Simulation summary

In experiments on AlN (F-43m), the highest zone-centre phonon is 646 cm⁻¹ (film, infrared spectroscopic ellipsometry). We ran MEAM (force field) on AlN (uniaxial strain ∥ [0001]: -0.5%) (remark: without LO-TO splitting) and found that its top optical phonon is 804 cm-1.